Computed values

Calculations on GeSi₁₃ [#8] (uniaxial strain ∥ [010]: +1.6%) with PET-OMAD-S (machine-learned potential) yield a volume of 20.3 Å³ per atom. Calculations on WSiO₄ [#109] (ordered, space group Imm2) with CHGNet 0.3.0 (machine-learned potential) yield a volume of 10.2 Å³ per atom. With PBEsol, we obtain for Ga5AlN2As4 [Cm] a volume of 18.3 Å³ per atom. With PBEsol, we obtain for CaAuHg3 [I4mm] a volume of 23.8 Å³ per atom. Calculations on AuRh₇ [#225] (uniaxial strain ∥ [110]: -1.2%) with r2SCAN yield a volume of 14.1 Å³ per atom. Calculations on Ba2Li6In [P-3m1] (-1.5% uniaxial strain along [0001]) with HISS yield a volume of 29.5 Å³ per atom. Calculations on AgAl₃ [#194] with rSCAN yield a volume of 17.9 Å³ per atom. Calculations on PdIn₃Bi₃ [#107] with PBEsol yield a volume of 25.5 Å³ per atom. With rSCAN, we obtain for Mn₂CoGe [#216] a volume of 13.1 Å³ per atom. In the lab, unstrained LaNiO3 (R-3c) shows a volume of 11.30 Å³/atom (diffraction). Calculations on rhombohedral LaNiO₃ (biaxial ε∥ = +3%, (0001) plane) with r2SCAN yield a volume of 11.5 Å³ per atom. Calculations on CuGa2Te4 [I-42m] (started as Fmm2) with LDA yield a volume of 27.1 Å³ per atom. In experiments on NbSn2 (Fddd), the volume is 22.12 Å³/atom (diffraction). With PBEsol, we obtain for NbSn₂ [#70] a volume of 21.9 Å³ per atom.